Simulation summary

ZnHgCd$_2$S$_4$ in Pmm2 by MACE-MPA-0 (machine-learned potential) => shear modulus (Hill average) 17.87 GPa, Young's modulus (Hill average) 48.24 GPa, highest zone-centre vibration of the computed cell 283.9 cm⁻¹, Poisson's ratio (Hill average) 0.350, longitudinal speed of sound in a polycrystal 3.863 km/s, transverse speed of sound in a polycrystal 1.858 km/s
TaNb2Mo5 in I4/mmm by PET-OMat-S (machine-learned potential) => shear modulus (Hill average) 77.16 GPa, Young's modulus (Hill average) 207.6 GPa, elastic constant C11 321.6 GPa, elastic constant C12 199.4 GPa, elastic constant C13 151.2 GPa, elastic constant C33 368.8 GPa
Ga$_3$InFe$_2$Mn$_2$ in Fmmm by DFT (r2SCAN) (remark: not the ground state; doubtful) => shear modulus (Hill average) 57.20 GPa, Young's modulus (Hill average) 144.6 GPa, highest zone-centre vibration of the computed cell 265.7 cm⁻¹, energy of mixing from MnFeGa2 and MnFeIn2 in the P4/mmm structure 42.78 meV/atom, Poisson's ratio (Hill average) 0.264, longitudinal speed of sound in a polycrystal 4.793 km/s
MoTiGe in I4/mmm by MACE-MPA-0 (machine-learned potential) (remark: doubtful: the cell is unstable against strain in DFT) => shear modulus (Hill average) 45.01 GPa, Young's modulus (Hill average) 124.2 GPa, elastic constant C11 211.4 GPa, elastic constant C12 204.2 GPa, elastic constant C13 100.8 GPa, elastic constant C33 309.9 GPa
Al$_4$ScP$_5$ in I$\bar{4}$ by GFN1-xTB (tight binding) => shear modulus (Hill average) 28.67 GPa, Young's modulus (Hill average) 75.84 GPa, elastic constant C11 101.0 GPa, elastic constant C12 52.30 GPa, elastic constant C13 59.47 GPa, elastic constant C33 96.98 GPa
Al$_2$GaIn$_2$N$_5$ in I$\bar{4}$m2 by PET-OMAD-S (machine-learned potential) => shear modulus (Hill average) 77.56 GPa, Young's modulus (Hill average) 201.1 GPa, elastic constant C11 293.3 GPa, elastic constant C12 66.61 GPa, elastic constant C13 135.3 GPa, elastic constant C33 221.3 GPa
CdGa2O4 in P-42m by DFT (PBEsol) => shear modulus (Hill average) 29.72 GPa, Young's modulus (Hill average) 80.80 GPa, elastic constant C11 112.8 GPa, elastic constant C12 97.99 GPa, elastic constant C13 72.36 GPa
TlScSe$_2$ in P6$_3$/mmc by PET-OMAD-S (machine-learned potential) => shear modulus (Hill average) 24.86 GPa, Young's modulus (Hill average) 63.38 GPa, elastic constant C11 75.95 GPa, elastic constant C12 29.05 GPa, elastic constant C13 31.23 GPa, elastic constant C33 89.01 GPa
RuAl2 in Fddd by DFT (r2SCAN) => shear modulus (Hill average) 115.8 GPa, Young's modulus (Hill average) 287.8 GPa, Poisson's ratio (Hill average) 0.242, longitudinal speed of sound in a polycrystal 7.382 km/s, transverse speed of sound in a polycrystal 4.305 km/s
Mg$_4$SrS$_2$O$_3$ in Cm by DFT (PBEsol) => shear modulus (Hill average) 22.92 GPa, Young's modulus (Hill average) 62.05 GPa, highest zone-centre vibration of the computed cell 558.6 cm⁻¹, Poisson's ratio (Hill average) 0.354, longitudinal speed of sound in a polycrystal 5.709 km/s, transverse speed of sound in a polycrystal 2.716 km/s
ScLaO$_2$ in R$\bar{3}$m by DFT (PBEsol) => shear modulus (Hill average) 44.01 GPa, Young's modulus (Hill average) 116.1 GPa, elastic constant C11 152.8 GPa, elastic constant C12 64.21 GPa, elastic constant C13 81.14 GPa, elastic constant C33 223.6 GPa
Pb$_3$SnSTe$_3$ in Pmm2 by DFT (r2SCAN) => shear modulus (Hill average) 16.30 GPa, Young's modulus (Hill average) 41.95 GPa, Poisson's ratio (Hill average) 0.287, longitudinal speed of sound in a polycrystal 2.745 km/s, transverse speed of sound in a polycrystal 1.500 km/s
AlNaS$_2$ in C2/c by PET-OMat-S (machine-learned potential) => shear modulus (Hill average) 12.37 GPa, Young's modulus (Hill average) 30.45 GPa, highest zone-centre vibration of the computed cell 497.4 cm⁻¹, Poisson's ratio (Hill average) 0.231, longitudinal speed of sound in a polycrystal 4.154 km/s, transverse speed of sound in a polycrystal 2.457 km/s
ordered Ba$_{0.75}$Ca$_{0.25}$Si$_2$ in R32 by DFT (PBEsol) => shear modulus (Hill average) 33.46 GPa, Young's modulus (Hill average) 84.55 GPa, highest zone-centre vibration of the computed cell 411.0 cm⁻¹, energy of mixing from BaSi2 and CaSi2 in the P4332 structure 2.335 meV/atom, Poisson's ratio (Hill average) 0.263, longitudinal speed of sound in a polycrystal 5.134 km/s
RuP$_4$ (ruthenium tetraphosphide) in C222$_1$ by SevenNet-0 (machine-learned potential) => shear modulus (Hill average) 30.51 GPa, Young's modulus (Hill average) 85.32 GPa, Poisson's ratio (Hill average) 0.398, longitudinal speed of sound in a polycrystal 6.150 km/s, transverse speed of sound in a polycrystal 2.528 km/s, elastic Debye temperature 340.5 K
ZnScRbBr$_3$Cl$_3$ in P1 by SevenNet-l3i5+D3(BJ) (machine-learned potential) => shear modulus (Hill average) 5.79 GPa, Young's modulus (Hill average) 15.58 GPa, highest zone-centre vibration of the computed cell 294.6 cm⁻¹, energy of mixing from RbScZnBr6 and RbScZnCl6 in the P312 structure -1.193 meV/atom, Poisson's ratio (Hill average) 0.346, longitudinal speed of sound in a polycrystal 2.739 km/s
TlYK$_2$I$_6$ in R3 by PET-OMAD-S (machine-learned potential) => shear modulus (Hill average) 3.54 GPa, Young's modulus (Hill average) 9.63 GPa, elastic constant C11 19.11 GPa, elastic constant C12 11.50 GPa, elastic constant C13 9.72 GPa, elastic constant C33 10.67 GPa
AlZn$_2$Y$_4$Mg in R$\bar{3}$m by PET-OMAD-S (machine-learned potential) => shear modulus (Hill average) 26.87 GPa, Young's modulus (Hill average) 69.15 GPa, elastic constant C11 104.6 GPa, elastic constant C12 35.81 GPa, elastic constant C13 22.86 GPa, elastic constant C33 114.1 GPa
Ta3Os2RuFe3Zn3 in Imm2 by PET-OMat-S (machine-learned potential) => shear modulus (Hill average) 77.59 GPa, Young's modulus (Hill average) 206.9 GPa, highest zone-centre vibration of the computed cell 232.9 cm⁻¹, energy of mixing from TaRuFeZn and TaOsFeZn in the F-43m structure -0.851 meV/atom, Poisson's ratio (Hill average) 0.334, longitudinal speed of sound in a polycrystal 4.790 km/s
Sc3C2 in R-3c by PET-OMat-S (machine-learned potential) => shear modulus (Hill average) 60.90 GPa, Young's modulus (Hill average) 156.4 GPa, energy relative to the P-3m1 structure 27.85 meV/atom, Poisson's ratio (Hill average) 0.284, longitudinal speed of sound in a polycrystal 7.665 km/s, transverse speed of sound in a polycrystal 4.208 km/s
NiNa$_2$Sr$_2$O$_2$Se$_2$ in I4/mmm by DFT (r2SCAN) (remark: doubtful) => shear modulus (Hill average) 37.36 GPa, Young's modulus (Hill average) 92.88 GPa, elastic constant C11 117.6 GPa, elastic constant C12 44.17 GPa, elastic constant C13 35.65 GPa, elastic constant C33 84.75 GPa
Ca$_4$N$_2$Se in Cmcm by PET-OMat-S (machine-learned potential) => shear modulus (Hill average) 37.44 GPa, Young's modulus (Hill average) 93.60 GPa, Poisson's ratio (Hill average) 0.250, longitudinal speed of sound in a polycrystal 5.964 km/s, transverse speed of sound in a polycrystal 3.443 km/s, elastic Debye temperature 418.7 K
V$_5$TaC$_3$ in R3 by PET-MAD-S 1.6 (machine-learned potential) => shear modulus (Hill average) 115.7 GPa, Young's modulus (Hill average) 294.4 GPa, elastic constant C11 442.3 GPa, elastic constant C12 95.96 GPa, elastic constant C13 103.6 GPa, elastic constant C33 443.6 GPa
Zn$_6$MoZr in P4/mmm by MACE-MPA-0 (machine-learned potential) => shear modulus (Hill average) 32.38 GPa, Young's modulus (Hill average) 88.09 GPa, elastic constant C11 141.9 GPa, elastic constant C12 112.9 GPa, elastic constant C13 83.48 GPa, elastic constant C33 119.2 GPa
Au$_2$SiS$_3$ in Cc by PET-MAD-S 1.6 (machine-learned potential) => shear modulus (Hill average) 14.48 GPa, Young's modulus (Hill average) 34.82 GPa, Poisson's ratio (Hill average) 0.202, longitudinal speed of sound in a polycrystal 2.439 km/s, transverse speed of sound in a polycrystal 1.490 km/s, elastic Debye temperature 174.8 K
ScIn2AlN4 in C2/m by PET-OMat-S (machine-learned potential) => shear modulus (Hill average) 103.6 GPa, Young's modulus (Hill average) 259.9 GPa, Poisson's ratio (Hill average) 0.254, longitudinal speed of sound in a polycrystal 6.988 km/s, transverse speed of sound in a polycrystal 4.012 km/s, elastic Debye temperature 587.3 K
In$_3$AgAs$_2$Se$_2$ in P$\bar{4}$m2 by DFT (PBEsol) => shear modulus (Hill average) 19.05 GPa, Young's modulus (Hill average) 51.19 GPa, elastic constant C11 87.18 GPa, elastic constant C12 31.41 GPa, elastic constant C13 46.16 GPa, elastic constant C33 70.15 GPa
orthorhombic iron disulphide, under 8 GPa by DFT (PBEsol) => shear modulus (Hill average) 151.7 GPa, Young's modulus (Hill average) 366.9 GPa, Poisson's ratio (Hill average) 0.210, longitudinal speed of sound in a polycrystal 8.809 km/s, transverse speed of sound in a polycrystal 5.339 km/s [measured: FeS2 (Pa-3) at ambient pressure: shear modulus = 125.7 GPa (295 K, Voigt-Reuss-Hill average of measured elastic constants); FeS2 (pyrite, Pa-3) at ambient pressure: Young's modulus = 299.9 GPa, Poisson's ratio = 0.16 (isotropic mean value for mineral), longitudinal speed of sound = 8.1 km/s, transverse speed of sound = 5.166 km/s]
Al4P2AsSb in Amm2 by PET-OMat-S+D3(BJ) (machine-learned potential) => shear modulus (Hill average) 36.64 GPa, Young's modulus (Hill average) 94.19 GPa, Poisson's ratio (Hill average) 0.285, Vickers hardness (empirical estimate) 5.533 GPa, longitudinal speed of sound in a polycrystal 6.058 km/s, transverse speed of sound in a polycrystal 3.320 km/s
MgSiAsP in I2$_1$2$_1$2$_1$ by PET-OMat-S (machine-learned potential) => shear modulus (Hill average) 30.91 GPa, Young's modulus (Hill average) 79.86 GPa, Poisson's ratio (Hill average) 0.292, longitudinal speed of sound in a polycrystal 6.010 km/s, transverse speed of sound in a polycrystal 3.258 km/s, elastic Debye temperature 383.0 K
ordered InP$_{0.5}$As$_{0.5}$ in P2$_1$/m by DFT (PBEsol) => shear modulus (Hill average) 28.09 GPa, Young's modulus (Hill average) 72.03 GPa, Poisson's ratio (Hill average) 0.282, Vickers hardness (empirical estimate) 4.242 GPa, longitudinal speed of sound in a polycrystal 4.238 km/s
AlMoTaTi in F$\bar{4}$3m by DFT (r2SCAN) => shear modulus (Hill average) 61.73 GPa, Young's modulus (Hill average) 166.3 GPa, elastic constant C11 228.3 GPa, elastic constant C12 158.3 GPa, elastic constant C44 90.24 GPa, Poisson's ratio (Hill average) 0.347